First-principles data

- BaO6PbZr2 [Amm2, #38], under an applied pressure of 9 GPa: PBEsol calculated minimum direct band gap 3.804 eV
- CaGe2MgSi2 [R3m, #160], under uniaxial strain of -3% in the [1-100] direction: PBEsol mean atomic volume 20.7 Å^3/atom
- Co2Fe2NiPd3 [P2/m, #10], biaxially strained by +1.6% in the (001) plane: PBE near-Fermi-level density of states (DOS, window half-width ≈ 0.2 eV) 0.951 states/eV per atom, spin polarisation near the Fermi level -70.00 %, highest spin moment of any atom 2.984 μB, strain energy per atom 7.065 meV/atom, ⟨σ∥⟩ (tension positive) 5.286 GPa
- Fe2LiNaP2 [P4mm, #99]: PBEsol E_f -0.61 eV/atom
- CdMgO6Zn4 [P2/m, #10], biaxially strained by +0.8% in the (001) plane: PBEsol conduction-band effective mass 0.18 mₑ
- rock-salt SiC [Fm-3m], +1% biaxial strain in the (001) plane: PBEsol near-Fermi-level density of states (DOS, window half-width ≈ 0.2 eV) 0.147 states/eV per atom, strain energy per atom 2.045 meV/atom, ⟨σ∥⟩ (tension positive) 4.064 GPa, ⟨vF⟩ 4.995 10⁵ m/s
- Mo4S3Te5 [Cm], -1.2% uniaxial strain along [010]: r2SCAN+rVV10 conduction-band effective mass 0.61 mₑ
- RbKNb2O6 [P4/mmm], +1.6% uniaxial strain along [001]: PBEsol conduction-band effective mass 0.38 mₑ
- CaLa2S4 [I-42d, #122], biaxially strained by +1% in the (001) plane: PBEsol directional harmonic mean hole mass ⟨1/mh*⟩⁻¹ 0.804 mₑ, strain energy per atom 2.020 meV/atom, ⟨σ∥⟩ (tension positive) 1.420 GPa
- S3SeTeZn5 [Imm2, #44]: PBE0 calculated band-gap energy 2.87 eV
- antiperovskite CFe3Ga: PBEsol (remark: doubtful) single-crystal elastic constant C11 496.0 GPa, single-crystal elastic constant C12 127.7 GPa, ν (Hill average) 0.315, polycrystalline longitudinal elastic wave velocity vl 7.016 km/s
- MgO5Zr2 [Cmcm, #63]: LDA+U conduction-band effective mass 1.45 mₑ
- NbRuCo [Imma], +1% biaxial strain in the (100) plane: PBEsol distance from cobalt to the furthest atom in its first coordination sphere 2.455 angstrom, lattice strain Δd/d0 of the (100) planes -0.872 %
- AsFeMn [P-62m, #189], biaxially strained by +3% in the (10-10) plane: PBE magnetic moment 1.49 Bohr magnetons per atom
- Li2NbO6Ta [C2, #5]: PBEsol density ρ 5.351 g/cm^3, nearest-neighbor distance averaged over all atoms 1.979 angstrom
- O3SrTi [R3m, #160]: PBE mean atomic volume 12.3 Å^3/atom; vs experiment: O3SrTi (Pm-3m): volume 11.91 Å³/atom (diffraction)
- F5FeKRb [C2/m, #12]: PBE+U E_f -2.92 eV/atom
- Sn3SeTe2 [C2/m], +0.8% uniaxial strain along [010]: PBEsol mean atomic volume 29.5 Å^3/atom
- K2Se5Sn2 [C2/c, #15], biaxially strained by -1% in the (010) plane: PBEsol conduction-band effective mass 0.21 mₑ
- Cl3CsCu2 [Cmcm, #63]: PBEsol mean atomic volume 24.9 Å^3/atom; vs experiment: volume 26.32 Å³/atom (diffraction)
- Co2Si2Y [I4/mmm, #139], at the lattice parameters of LaCo2Si2: PBEsol nearest-neighbor distance averaged over all atoms 2.453 angstrom, mean Y-site bond distance (CN = 16) 3.139 angstrom
- GaIn3SSe3, 2D form, ε_biax = -1.2% in plane: LDA conduction-band effective mass 0.18 mₑ
- w-BN [P63mc], -2% uniaxial strain along [11-20]: PBEsol average lateral strain 0.194 %
- AlBC2Na2 [P-6m2, #187], under an applied pressure of 4 GPa: PET-MAD-S 1.6 (machine-learned potential) lowest optical phonon frequency at Γ (imaginary shown as negative) 120.5 cm⁻¹